Pd5Cd4Si (space group P4/mmm) / r²SCAN / cell volume per atom 16.3 Å3/atom
KAuBr2 (space group I4/mcm) / r²SCAN+rVV10 / cell volume per atom 30.8 Å3/atom
BaAu (space group Fm-3m) / r²SCAN / cell volume per atom 36.8 Å3/atom [lab value: BaAu (Pnma): volume 32.83 Å³/atom (diffraction)]
Ba2BiF4 (space group R3m) / r²SCAN+rVV10 / cell volume per atom 22.8 Å3/atom
LaTeCl (space group P4/nmm) / r²SCAN+rVV10 / cell volume per atom 28.4 Å3/atom
HgCdAsBr (space group Pmma) / r²SCAN+rVV10 / cell volume per atom 30.4 Å3/atom
Nd4Ti4O9Se5 (space group P4/mmm) / r²SCAN / cell volume per atom 17.4 Å3/atom
Sr5Ni2Se3 (space group Cmmm) / r²SCAN / cell volume per atom 30.1 Å3/atom
ThO2 (space group Fm-3m) / r²SCAN / cell volume per atom 14.7 Å3/atom [lab value: volume 14.57 Å³/atom (diffraction)]
Ba2HfSe2S2 (space group I4/mmm) / r²SCAN+rVV10 / cell volume per atom 28.5 Å3/atom
RhPdSi (space group F-43m) / PBEsol / cell volume per atom 14.5 Å3/atom
Tl2Te3(PF6)2 (space group P1) / r²SCAN+rVV10 / cell volume per atom 19.1 Å3/atom
LaReSi (space group P4/nmm) / r²SCAN / cell volume per atom 22.2 Å3/atom
LiMnN2 (space group P63/mmc) / r²SCAN / cell volume per atom 7.9 Å3/atom
Be2B2O5 (space group I-42m) / r²SCAN / cell volume per atom 9.7 Å3/atom
NaIn2AlF6 (space group Fm-3m) / HSE06 / cell volume per atom 14.8 Å3/atom